Mg2HgZn2Se5 (space group R3m) by PBEsol => B$_0$ 54 GPa
hydrogen (space group Pa$\bar{3}$, cubic), 1 GPa by PET-OMAD-S+D3(BJ) (machine-learned potential) => V/N 8 Å^3/atom
zinc gallium telluride (space group P$\bar{4}$2m, tetragonal) by MACE-MPA-0 (machine-learned potential) => V/N 32 Å^3/atom
Pt4Au (space group I4/m) by EAM (force field) => V/N 15 Å^3/atom
Ga3AlN4 (space group P3m1), +2.4% biaxial strain in the (0001) plane, other dimensions held by HSE06 => calculated minimum direct band gap 3.304 eV [measured: Ga3AlN4 (alloy, P63mc): band gap = 3.95 eV (film, 106 nm, 300 K, spectroscopic ellipsometry)]
MgAg$_2$Cu (space group I4/mmm, tetragonal), (110) biaxial strain, ε = -1.2% by HSE12s => calculated energy gap 0.0 eV
Na2SrSnS4 (space group I-42m) by HSE06 => calculated energy gap 3.2 eV [measured: Na2SrSnS4 (R3c): band gap = 3.12 eV (powder, optical absorption edge)]
Sn2Pt2S6TeSe (space group Cm) by LDA => hole effective mass (harmonic mean over directions) 0.710 m₀
Hg4SSeTe2 (space group Amm2, No. 38) by PBEsol => ΔE$_f$ -0.2 eV/atom
Hf2S3Se (space group Pm) by LDA => V/N 22 Å^3/atom
TiPdTe$_4$ (space group P$\bar{3}$m1, trigonal) by r2SCAN (remark: doubtful: the average over energy may be far from the value at the Fermi level itself, and can even change the other way) => DOS within ~0.2 eV of E$_F$ 0.490 states/eV per atom
germanium diselenide (space group I$\bar{4}$2d, tetragonal), (110) biaxial strain, ε = -1.5% by MN15 => calculated minimum direct band gap 4.153 eV [measured: unstrained GeSe2 (P21/c): band gap = 2.5 eV (crystalline)]
BaInBO$_3$F$_2$ (space group P6$_3$/m, hexagonal) by PBEsol => electron effective mass 0.49 m₀
MgCdPd$_3$Si (space group R3m, rhombohedral), +1.6% strain along the [1$\bar{1}$00] axis, no transverse cell relaxation by LDA => DOS within ~0.2 eV of E$_F$ 0.224 states/eV per atom
LaHf3 (space group P-6m2) by r2SCAN+SOC => DOS within ~0.2 eV of E$_F$ 0.958 states/eV per atom, average band velocity magnitude at E$_F$ 2.718 10⁵ m/s
LiSrP (space group P$\bar{6}$m2, hexagonal) by PBEsol => V/N 22 Å^3/atom
V$_2$CuGa (space group P4/mmm, tetragonal) by r2SCAN => in-plane ρ$_0$ × λ (⊥ c) 6.837 10⁻¹⁶ Ω m², ρ × λ parallel to the c axis 12.89 10⁻¹⁶ Ω m²
ordered Hg$_{0.75}$Zn$_{0.25}$S (space group I$\bar{4}$2m, tetragonal) by r2SCAN => V/N 24 Å^3/atom
hexagonal-diamond germanium (space group P6$_3$/mmc, hexagonal), -1% uniaxial deformation along [1$\bar{1}$00] by M06 => calculated energy gap 0.8 eV
Rb$_2$AlF$_6$ (space group P$\bar{3}$m1, trigonal) by SevenNet-l3i5 (machine-learned potential) => minimum optical phonon frequency ω$_{min}$ at the Γ point (imaginary modes negative) 60.66 cm-1
Ag$_2$InBS$_4$ (space group I$\bar{4}$, tetragonal) by r2SCAN => V/N 20 Å^3/atom
Sc$_3$Sb$_2$Se (space group Immm, orthorhombic) by r2SCAN => a-axis length 4.049 Å, lattice constant b 5.770 Å, c 12.21 Å, D$_{calc}$ 5.325 g cm⁻³, mean nearest-neighbour distance 2.848 Å
GaBP$_2$ (space group P$\bar{4}$m2, tetragonal) by PBEsol => ΔE$_f$ -0.2 eV/atom
Ti2VRh (space group P4/mmm) by HSE06 => stiffness matrix element C13 122.0 GPa, stiffness matrix element C33 287.4 GPa, stiffness matrix element C44 93.52 GPa, isotropic Poisson ratio (VRH) 0.316, polycrystalline P-wave velocity 6.431 km/s, transverse sound velocity v$_t$ of the polycrystalline aggregate 3.333 km/s